First-principles data

Sn₂ZrTiO₆ (P4mm) by PBE0 -> calculated E_gap 2.82 eV
PdPtGe (Amm2) by DFT (LDA) -> calculated E_gap 0.00 eV
SrZrO₃ (strontium zirconate) (Imma), -2.4% biaxial strain in the (001) plane by HSE06@PBE -> calculated E_gap 5.39 eV
Li₂RhScO₄ (P3̄m1) by hybrid DFT (HSE06) -> calculated E_gap 2.91 eV
CaB₆ (calcium hexaboride) (Pm3̄m), -2.25% uniaxial strain along [001] by DFT-PBE -> calculated E_gap 0.00 eV; vs lab value: unstrained CaB6 (cubic hexaboride, Pm-3m): band gap = 1.15 eV (single crystal, ARPES combined with RIXS and x-ray absorption)
HfGeSi2O8 (I-4m2), -3% biaxial strain in the (001) plane, other dimensions held by PBE0 -> calculated E_gap 4.79 eV
NbMnPb (P6̄2m) by vdW-DF-cx -> calculated E_gap 0.00 eV
Al₂NAs (P3m1), on the lattice of Al2NP by DFT (LDA) -> calculated E_gap 0.00 eV